First-principles data

Crystal	Symmetry	experiment	Method	Result
Ge2SnN4	No. 6	-	PBEsol	density 5.580 g/cm³; mean distance to the nearest neighbour 1.867 Å; lattice constant a 8.226 Å; lattice constant b 3.192 Å; lattice constant c 8.249 Å; β of the conventional cell 118.4 °
Ag3NbTe2S2	No. 35	-	PBEsol	density 5.402 g/cm³; mean distance to the nearest neighbour 2.482 Å; lattice constant a 8.290 Å; lattice constant b 8.967 Å; lattice constant c 6.086 Å; mean distance from S to its 4 nearest neighbours 2.453 Å
ordered Mg0.4Cd0.4Zn0.2S0.6Se0.4	No. 1	-	r²SCAN	density 4.055 g/cm³; mean distance to the nearest neighbour 2.454 Å; mean distance from Cd to its 4 nearest neighbours 2.595 Å; mean distance from Mg to its 4 nearest neighbours 2.500 Å
Hf3VO8	C222	-	PBEsol	density 7.616 g/cm³; mean distance to the nearest neighbour 1.982 Å; lattice constant a 5.527 Å; lattice constant b 10.18 Å; lattice constant c 5.535 Å; mean distance from Hf to its 6 nearest neighbours 2.063 Å
ordered PbTe0.25S0.75	No. 221	-	PBEsol	density 7.886 g/cm³; mean distance to the nearest neighbour 3.026 Å; lattice constant a 6.052 Å; mean distance from S to its 6 nearest neighbours 3.026 Å; mean distance from Te to its 6 nearest neighbours 3.026 Å
SiGe3N4O2	P1	-	PBE	density 4.048 g/cm³; mean distance to the nearest neighbour 1.748 Å; lattice constant a 5.425 Å; lattice constant b 5.443 Å; lattice constant c 5.744 Å; mean distance from Ge to its 4 nearest neighbours 1.830 Å
Li2GeSeS2	Cc	-	PBE	density 2.890 g/cm³; mean distance to the nearest neighbour 2.311 Å; lattice constant a 6.729 Å; lattice constant b 12.32 Å; lattice constant c 6.558 Å; β of the conventional cell 104.0 °
CaMg3F8	No. 221	-	PBEsol	density 3.388 g/cm³; mean distance to the nearest neighbour 2.178 Å; lattice constant a 5.064 Å; mean distance from Ca to its 8 nearest neighbours 2.262 Å; mean distance from Mg to its 8 nearest neighbours 2.171 Å
Be3Te2S	Cc	-	PBEsol	density 4.539 g/cm³; mean distance to the nearest neighbour 2.212 Å; lattice constant a 6.556 Å; lattice constant b 11.36 Å; lattice constant c 6.542 Å; β of the conventional cell 109.3 °
HfSn2GeO8	No. 10	-	PBEsol	density 7.392 g/cm³; mean distance to the nearest neighbour 1.995 Å; lattice constant a 4.691 Å; lattice constant b 3.140 Å; lattice constant c 9.403 Å; β of the conventional cell 90.47 °
CdB2H8	No. 102	a = 5.64, c = 6.33 Å (powder X-ray diffraction)	r²SCAN	density 2.266 g/cm³; mean distance to the nearest neighbour 1.296 Å; lattice constant a 6.008 Å; lattice constant c 5.770 Å; mean distance from Cd to its 12 nearest neighbours 2.336 Å
Hf2ZnHgO6	R3	-	PBEsol	density 9.634 g/cm³; mean distance to the nearest neighbour 2.049 Å; lattice constant a 5.416 Å; lattice constant c 14.64 Å; mean distance from Zn to its 3 nearest neighbours 2.047 Å; mean distance from Hg to its 3 nearest neighbours 2.203 Å
HgSbS2Cl	Pnma	-	PBE	density 5.510 g/cm³; mean distance to the nearest neighbour 2.548 Å; lattice constant a 8.794 Å; lattice constant b 4.083 Å; lattice constant c 14.16 Å; mean distance from Hg to its 6 nearest neighbours 2.880 Å
Sn2Pb5GeTe2Se6	No. 8	-	rVV10	density 6.995 g/cm³; mean distance to the nearest neighbour 2.846 Å; lattice constant a 9.183 Å; lattice constant b 8.822 Å; lattice constant c 12.99 Å; β of the conventional cell 110.6 °
rhombohedral LaAlO3	R-3c	density = 6.51 g/cm³ (rhombohedral perovskite), a = 3.788 Å (pseudocubic, single crystal, pseudocubic cell)	PBE	density 6.373 g/cm³; mean distance to the nearest neighbour 2.036 Å; lattice constant a 5.411 Å; lattice constant c 13.19 Å; mean distance from La to its 3 nearest neighbours 2.493 Å
Be3LaYAs4	No. 187	-	PBEsol	density 4.567 g/cm³; mean distance to the nearest neighbour 2.349 Å; lattice constant a 7.562 Å; lattice constant c 4.071 Å; mean distance from La to its 6 nearest neighbours 3.032 Å; mean distance from Y to its 6 nearest neighbours 2.938 Å